First-principles data

| formula | symmetry | experiment | functional | atomic volume [Å³ per atom] |
|---|---|---|---|---|
| CuAgB2C8N8 | F-43m, #216 | - | DFT-r2SCAN | 17.2 |
| TiMo2S3Se3 | Cm | - | rVV10 | 20.3 |
| BaPtTeO6 | P312, #149 | - | r²SCAN+rVV10 | 15.3 |
| barium zinc bismuth antimonide Ba4Zn2BiSb3 | Cm, #8 | - | DFT-r2SCAN | 37.2 |
| perovskite CaRuO3 | - | volume = 11.29 Å³/atom (diffraction) | DFT-r2SCAN | 11.3 |
| SrPdAuAsBi | P4/nmm | - | DFT-PBEsol | 23.5 |
| intermetallic WAu2 | Cmcm, #63 | - | DFT-r2SCAN | 16.7 |
| Mo3PtSe3STe4 | Cm, #8 | - | DFT-r2SCAN | 23.6 |
| Mg3CdPt6Si2 | R3m | - | DFT-r2SCAN | 16.2 |
| strontium calcium zinc oxide Sr3CaZn4O8 | Pm, #6 | - | DFT-PBEsol | 13.2 |
| Mn3FeB2C2 | Pm, #6 | - | DFT-HSE06 | 9.2 |
| hafnium tin oxide HfSnO4 | Cmmm, #65 | - | PBEsol+U | 12.3 |